PBE gives ScInAlN3 (P3m1) (remark: doubtful: it includes the strain energy of another functional's geometry) a formation energy of -0.8 eV per atom.
SevenNet-l3i5+D3(BJ) (machine-learned potential) predicts that Y3In4AlN8 (C222) has a formation energy of -0.7 eV per atom.
PBE gives Sc₃AlInN₅ (Cm) (remark: doubtful: it includes the strain energy of another functional's geometry) a formation energy of -1.2 eV per atom.
PBE+D3(BJ) predicts that a free-standing 2D crystal of Sn₃S₂Se₄ (C2/m) (1-layer slab) has a formation energy of -0.3 eV per atom.
AM05 predicts that RuNiSi₂ (P4/mmm) (remark: doubtful: it includes the strain energy of another functional's geometry) has a formation energy of -0.6 eV per atom.
PBEsol predicts that TaNb₂VO₈ (P1̄) (remark: doubtful: it includes the strain energy of another functional's geometry) has a formation energy of -2.6 eV per atom.
PBEsol+D3 gives a sheet of Al2SeS (P-3m1) (1 layer) a formation energy of -0.7 eV per atom.
PBE+D3(BJ) gives CaAg (Cmcm) a formation energy of -0.3 eV per atom. Measurements on CaAg (Cmcm) find a formation enthalpy of -0.29 eV per atom (by solution calorimetry).
LDA gives CdMgAl₂Ga₂O₈ (Imm2) a formation energy of -2.7 eV per atom.
PET-OMat-S (machine-learned potential) predicts that TaWMo (Fmm2) has a formation energy of -0.1 eV per atom.
PET-OMat-S (machine-learned potential) gives Al₄N₃As (Amm2) a formation energy of -0.8 eV per atom.
optB88-vdW predicts that BaSi₂ (P6/mmm) (remark: doubtful: it includes the strain energy of another functional's geometry) has a formation energy of -0.3 eV per atom. In experiments on BaSi2 (Pnma), the formation enthalpy is -140 kJ/mol (powder, Knudsen effusion vapour pressures).